Calculated properties

Q: What does GGA-PBE give for simple cubic Si (at 5 GPa)?
A: The V/N is 15 A^3/atom.
In experiments on Si (Fd-3m) at ambient pressure, the volume is 20.02 Å³/atom (298 K, diffraction).

Q: What does GGA-PBEsol give for ordered Sn₀.₅Si₀.₂₅Ge₀.₂₅O₂ (P1, No. 1) (-1.6% biaxial strain in the (010) plane)?
A: The V/N is 18 A^3/atom.